Al3Y2BN6 (P3m1, No. 156)
functional: DFT-PBE
density: 3.974 g cm⁻³
mean nearest-neighbor separation: 1.869 Å
unit-cell edge length a: 3.278 Å
lattice constant c: 15.87 Å
avg. NN distance at the Y site (4 neighbors): 2.174 Å

Ga2YLaO6 (P3m1, No. 156)
functional: DFT-PBEsol
density: 6.308 g cm⁻³
mean nearest-neighbor separation: 2.163 Å
unit-cell edge length a: 3.544 Å
lattice constant c: 11.21 Å
avg. NN distance at the Ga site (4 neighbors): 2.066 Å

AlGa4YN6 (P3m1, No. 156)
functional: DFT-PBE
density: 5.269 g cm⁻³
mean nearest-neighbor separation: 1.980 Å
unit-cell edge length a: 3.284 Å
lattice constant c: 16.15 Å
avg. NN distance at the Y site (4 neighbors): 2.183 Å

Ga8Te3Se3S2 (Pm)
functional: r2SCAN+D3(BJ)
remark: doubtful
density: 4.971 g cm⁻³

epsilon-Fe
functional: DFT-PBEsol
density: 9.471 g cm⁻³
mean nearest-neighbor separation: 2.377 Å
unit-cell edge length a: 2.427 Å
lattice constant c: 3.840 Å
avg. NN distance at the Fe site (12 neighbors): 2.402 Å
measured: Fe (cubic): density = 7874 kg/m³ (298 K)

RuPdSi (P-62m, No. 189)
functional: DFT-PBE
density: 9.187 g cm⁻³
mean nearest-neighbor separation: 2.425 Å
unit-cell edge length a: 6.289 Å
lattice constant c: 3.729 Å
avg. NN distance at the Ru site (4 neighbors): 2.420 Å

ordered Mg0.75Zn0.25O (Pm-3m, No. 221), -0.5% [110] uniaxial strain
functional: DFT-PBE
density: 4.319 g cm⁻³
mean nearest-neighbor separation: 2.131 Å
shortest Zn–neighbor distance in the first coordination shell: 2.131 Å
first-shell Zn bond distance (max.): 2.140 Å
average transverse strain: 0.108 %

Cd3SnSe2Te2 (Pm, No. 6)
functional: rVV10
density: 6.489 g cm⁻³
mean nearest-neighbor separation: 2.920 Å
unit-cell edge length a: 4.282 Å
b-axis lattice constant: 4.282 Å
lattice constant c: 12.13 Å
conventional-cell β: 90.03 °

ZrSeS (P-3m1)
functional: r2SCAN+D3(BJ)
density: 4.659 g cm⁻³
mean nearest-neighbor separation: 2.646 Å
unit-cell edge length a: 3.625 Å
lattice constant c: 25.34 Å
avg. NN distance at the Zr site (6 neighbors): 2.646 Å

Nb2S5 (I4/mmm, No. 139)
functional: DFT (LDA)
density: 2.476 g cm⁻³
mean nearest-neighbor separation: 2.302 Å
unit-cell edge length a: 6.393 Å
lattice constant c: 11.36 Å
avg. NN distance at the S site (2 neighbors): 2.319 Å

MoW2NbS8 (P3m1, No. 156)
functional: PBE+D3(BJ)
density: 6.386 g cm⁻³
mean nearest-neighbor separation: 2.419 Å
unit-cell edge length a: 3.187 Å
lattice constant c: 24.03 Å
avg. NN distance at the Nb site (6 neighbors): 2.441 Å

Co3Mg2LiO8 (R3m, No. 160)
functional: DFT-PBEsol
density: 4.502 g cm⁻³
mean nearest-neighbor separation: 1.889 Å
unit-cell edge length a: 5.699 Å
lattice constant c: 14.17 Å
avg. NN distance at the Co site (6 neighbors): 1.884 Å

ordered Sn0.75Si0.25S2 (P-3m1, No. 164)
functional: PBE+D3(BJ)
density: 4.162 g cm⁻³
mean nearest-neighbor separation: 2.518 Å
unit-cell edge length a: 3.566 Å
lattice constant c: 23.22 Å
avg. NN distance at the S site (3 neighbors): 2.518 Å

Ag2AuCo (Pmm2, No. 25)
functional: DFT-PBE
density: 12.03 g cm⁻³
mean nearest-neighbor separation: 2.798 Å
unit-cell edge length a: 2.799 Å
b-axis lattice constant: 4.627 Å
lattice constant c: 5.028 Å
avg. NN distance at the Co site (12 neighbors): 2.839 Å

TaPtS4 (P2/m)
functional: PBE+D3(BJ)
density: 7.310 g cm⁻³
mean nearest-neighbor separation: 2.428 Å
unit-cell edge length a: 5.480 Å
b-axis lattice constant: 3.498 Å
lattice constant c: 5.976 Å
conventional-cell β: 90.47 °

t-Bi2Pt
functional: DFT-PBE
density: 12.49 g cm⁻³
mean nearest-neighbor separation: 2.817 Å
unit-cell edge length a: 6.688 Å
lattice constant c: 6.312 Å
minimum distance from Pt to any other atom: 2.771 Å
measured: a = 6.571, c = 6.171 Å (trigonal layered, noncentrosymmetric P31m, single crystal, single-crystal X-ray diffraction); Bi2Pt (pyrite, Pa-3): density = 13.526 g/cm³ (298 K)

In2Te5 (I4/m)
functional: DFT-PBE
density: 5.573 g cm⁻³
mean nearest-neighbor separation: 2.890 Å
unit-cell edge length a: 8.313 Å
lattice constant c: 7.482 Å
avg. NN distance at the In site (4 neighbors): 2.863 Å

CdBe3SeTe3 (Pmm2)
functional: DFT-PBEsol
density: 5.330 g cm⁻³
mean nearest-neighbor separation: 2.379 Å
unit-cell edge length a: 4.030 Å
b-axis lattice constant: 8.052 Å
lattice constant c: 5.773 Å
avg. NN distance at the Be site (4 neighbors): 2.418 Å

ScSb3Se3Te3 (R3m, No. 160)
functional: PBE+D3(BJ)
density: 6.068 g cm⁻³
mean nearest-neighbor separation: 2.876 Å
unit-cell edge length a: 4.095 Å
lattice constant c: 58.22 Å
avg. NN distance at the Sc site (6 neighbors): 2.916 Å

ordered Mo0.25W0.75 (Fm-3m, No. 225)
functional: DFT-PBEsol
density: 17.24 g cm⁻³
mean nearest-neighbor separation: 2.726 Å
unit-cell edge length a: 6.296 Å
avg. NN distance at the Mo site (8 neighbors): 2.726 Å

InP (Pa-3, No. 205)
functional: DFT-PBEsol
density: 5.255 g cm⁻³
mean nearest-neighbor separation: 2.527 Å
unit-cell edge length a: 7.170 Å
avg. NN distance at the P site (4 neighbors): 2.568 Å
measured: InP (cubic -43m, F-43m): density = 4787 kg/m³

B2NAs (Cm)
functional: DFT-PBE
density: 4.206 g cm⁻³
mean nearest-neighbor separation: 1.649 Å
unit-cell edge length a: 6.183 Å
b-axis lattice constant: 2.796 Å
lattice constant c: 5.154 Å
conventional-cell β: 101.6 °

ordered Cd0.5Hg0.5Se (R3m, No. 160)
functional: DFT-PBE
density: 6.447 g cm⁻³
mean nearest-neighbor separation: 2.696 Å
unit-cell edge length a: 4.414 Å
lattice constant c: 21.57 Å
avg. NN distance at the Se site (4 neighbors): 2.701 Å

CrTaN2 (Imm2, No. 44)
functional: DFT-r2SCAN
density: 11.35 g cm⁻³
mean nearest-neighbor separation: 2.116 Å
unit-cell edge length a: 2.881 Å
b-axis lattice constant: 5.464 Å
lattice constant c: 4.850 Å
avg. NN distance at the Cr site (6 neighbors): 2.135 Å